First-principles data

At the DFT-PBEsol level, Al3BP3As (space group Pmm2) (-0.5% biaxial strain in the (001) plane) shows a mean atomic volume of 18.4 Å³ per atom.
At the r2SCAN+D3(BJ) level, MgZn4STe4 (space group I-4) shows a mean atomic volume of 26.9 Å³ per atom.
According to r2SCAN+D3(BJ)+SOC, TiPt2S2Se4 (space group P3m1) has a mean atomic volume of 21.0 Å³ per atom.
According to PET-OMAD-S (machine-learned potential), BaAgZn2Ga (space group Imm2) has a mean atomic volume of 21.9 Å³ per atom.
At the revTPSS level, TaRu2In (space group Fm-3m) shows a mean atomic volume of 15.7 Å³ per atom.
At the BEEF-vdW level, Cd3Mg3S5Te (space group P3m1) shows a mean atomic volume of 26.4 Å³ per atom.
According to DFT-HSE06, Sr2ScNbO6 (space group R-3) has a mean atomic volume of 13.0 Å³ per atom.
According to r2SCAN+D3(BJ), TiClI3 (space group P6_3mc) (at 6 GPa) has a mean atomic volume of 30.7 Å³ per atom.
At the r2SCAN+D3(BJ)-ATM level, beta-Y2NCl3 shows a mean atomic volume of 22.3 Å³ per atom. As measured, it has a volume of 21.86 Å³/atom (diffraction).
At the vdW-DF-cx level, SrCaNI (space group P-3m1) shows a mean atomic volume of 24.2 Å³ per atom.
According to HISS, CaLa2GeN (space group P4/mmm) has a mean atomic volume of 24.2 Å³ per atom.
At the DFT-PBEsol level, CaAg3Ga2 (space group Cmmm) shows a mean atomic volume of 19.0 Å³ per atom.